| Crystal | Symmetry | System | Functional | Remark | Result | experiment |
|---|---|---|---|---|---|---|
| zinc-blende ZnS | F-43m | ε_[111] = +1.6%, uniaxial | PBEsol | - | a-axis lattice constant 5.374 Å; ρ_calc 4.171 g/cm^3; mean nearest-neighbor separation 2.324 Å; minimum distance from Zn to its nearest neighbors 2.324 Å; longest Zn–X distance (X = first-shell neighbor) 2.336 Å; mean strain normal to the load axis -0.379 % | unstrained ZnS (cubic, F-43m): a = 5.41 Å (300 K); unstrained ZnS (sphalerite, F-43m): density 4.09 g/cm³ |
| SnO₂ (stannic oxide) | I4/m | ε_[001] = +0.8%, uniaxial | PBE | - | a-axis lattice constant 10.79 Å; lattice parameter c 3.259 Å; ρ_calc 5.281 g/cm^3; mean nearest-neighbor separation 2.085 Å; minimum distance from Sn to its nearest neighbors 2.072 Å; longest Sn–X distance (X = first-shell neighbor) 2.136 Å | unstrained SnO2 (phase not stated): density 6950 kg/m³ (tetragonal) |
| L10 MnGa | P4/mmm | - | AM05 | - | electronic density of states near the Fermi level (within about 0.2 eV) 0.505 states/eV per atom; mean Fermi speed 4.923 10⁵ m/s; electron spin polarization in an energy window around E_F -30.99 %; maximum atom-resolved spin moment 2.530 Bohr magnetons | - |
| monoclinic gallia | - | - | PBE+D3 | doubtful: it includes the strain energy of another functional's geometry | structural energy difference relative to the R-3c form 31.62 meV atom⁻¹ | - |
| WAs₂ (tungsten diarsenide) | C2/m | -0.8% equibiaxial strain in (010) | PBE | - | electronic density of states near the Fermi level (within about 0.2 eV) 0.404 states/eV per atom; E_strained − E_unstrained 2.286 meV atom⁻¹; half-trace of the in-plane stress tensor (compression negative) -2.639 GPa | - |
| InBr (indium monobromide) | Cmcm | at the lattice parameters of InI | LDA | without LO-TO splitting | maximum zone-center phonon frequency (no LO-TO splitting) 95 cm^-1 | - |
| AlZr₂C MAX phase | - | - | PBEsol | - | ρ_calc 5.411 g/cm^3; mean nearest-neighbor separation 2.466 Å; a-axis lattice constant 3.289 Å; lattice parameter c 14.51 Å; mean distance d_avg of the 3 nearest atoms from the Zr site 2.275 Å | density 5.3 g/cm³ (theoretical density from lattice parameters), a = 3.32, c = 14.56 Å |
| HfRuN | Pm | - | PET-OMat-S (machine-learned potential) | - | mean atomic volume 13 Å³ per atom | - |
| MgZrO3 | R3c | - | PBEsol | - | mean atomic volume 11 Å³ per atom | - |
| In₄PAs₂Sb | P3m1 | P3m1 chemical order, 20% hetero-pairs | PBEsol | - | calculated energy band gap 0.0 eV | - |
| Zn₅Mg₃Te₈ | Pm | - | PBE | doubtful: it includes the strain energy of another functional's geometry | ΔE_f -0.6 eV atom⁻¹ | - |
| GaInSiO₄ | C2/m | - | r2SCAN | - | mean distance d_avg of the 6 nearest atoms from the In site 2.413 Å | - |
| ZnCdPt₂ | P4/mmm | - | vdW-DF | doubtful: it includes the strain energy of another functional's geometry | ΔE_f -0.4 eV atom⁻¹ | - |
| LaTiO₃ (lanthanum titanium trioxide) | P-3m1 | at 10 GPa | PBE | - | maximum atom-resolved spin moment 0.338 Bohr magnetons | LaTiO3 (orthorhombic, Pnma) at ambient pressure: ordered moment 0.45 μB (for Ti, 10 K) |
| CuNbO3 | R3c | - | PBEsol | - | mean atomic volume 11 Å³ per atom | CuNbO3 (C2/m): volume 13.54 Å³/atom (diffraction) |
| Zr₂BiNaO₆ | R3 | at 4 GPa | LDA | - | directional harmonic mean hole mass ⟨1/m_h*⟩⁻¹ 2.607 m_e | - |
| GaAuO₂ | P4mm | - | SevenNet-l3i5 (machine-learned potential) | doubtful: it includes the strain energy of another functional's geometry | ΔE_f -0.4 eV atom⁻¹ | - |
| CoHoTbGe₂ | C2/m | - | PBE | - | ΔE_f -0.7 eV atom⁻¹ | - |
| Ir₃Fe | Pm-3m | - | PBE | not the ground state | electron spin polarization in an energy window around E_F 32.00 %; G_VRH 160.4 GPa; Hill-averaged Young's modulus 404.8 GPa; C11 441.0 GPa; C12 203.6 GPa; C44 196.3 GPa | - |
| AlMnGd₂O₆ | R-3 | - | PBE | - | magnetic moment 1.8 μB per atom | - |
| NaCl-type zirconium monophosphide | - | - | PBEsol | - | C44 50.94 GPa; Poisson's ratio from the Hill-averaged bulk and shear moduli 0.259; longitudinal wave velocity of the polycrystalline aggregate 6.790 km s⁻¹; shear sound speed (polycrystalline) 3.875 km s⁻¹; elastic-constant Debye temperature T_D 489.9 K | - |
| Pt3Pd3GeSi2 | P-62m | +1.2% biaxial strain in the (0001) plane | PET-OMat-S (machine-learned potential) | - | mean atomic volume 15 Å³ per atom | - |
| SnTiZr₂S₈ | C2/m | +2.4% equibiaxial strain in (100) | PBE | - | mean atomic volume 24 Å³ per atom | - |
| ZnMgO₂ | Fmm2 | - | PBEsol | without LO-TO splitting | maximum zone-center phonon frequency (no LO-TO splitting) 562 cm^-1 | - |
| WC-type tantalum monocarbide | - | - | PBE | - | ΔE_f -0.2 eV atom⁻¹ | TaC (Fm-3m): formation enthalpy -34.1 kcal/mol (298.15 K) |
| LaCo5 | Cccm | -1.2% uniaxial strain along [010] | LDA | - | mean atomic volume 13 Å³ per atom | unstrained LaCo5 (P6/mmm): volume 14.96 Å³/atom (diffraction) |
| ZrHf | P-6m2 | at 1.5 GPa | PBEsol | - | electronic density of states near the Fermi level (within about 0.2 eV) 0.896 states/eV per atom; mean Fermi speed 3.055 10⁵ m/s | - |
| GaIn₃SbAs₃ | Pmm2 | +2% equibiaxial strain in (001) | TPSS | - | mean atomic volume 30 Å³ per atom | - |
| YCeAg₂Se₄ | C2/m | - | PBEsol | - | ρ_calc 6.739 g/cm^3; mean nearest-neighbor separation 2.810 Å; a-axis lattice constant 12.52 Å; cell parameter along the b axis 4.198 Å; lattice parameter c 7.262 Å; lattice angle β of the conventional cell 100.9 degrees | - |
| TaSbO₅ | Amm2 | - | PBEsol+U | - | mean atomic volume 14 Å³ per atom | - |
| ZrNbSi₂O₈ | I-4m2 | ε_[001] = +3.6%, uniaxial | PBEsol | - | mean atomic volume 11 Å³ per atom | - |
| cubic perovskite cesium lead trifluoride | - | ε_[111] = -0.5%, uniaxial | LDA | - | a-axis lattice constant 4.716 Å; ρ_calc 6.286 g/cm^3; mean nearest-neighbor separation 2.552 Å; minimum distance from F to its nearest neighbors 2.358 Å; longest F–X distance (X = first-shell neighbor) 2.358 Å; mean strain normal to the load axis 0.207 % | unstrained CsPbF3 (Pm-3m): a = 4.803 Å (298 K, neutron powder diffraction), density 6 g/cm³ |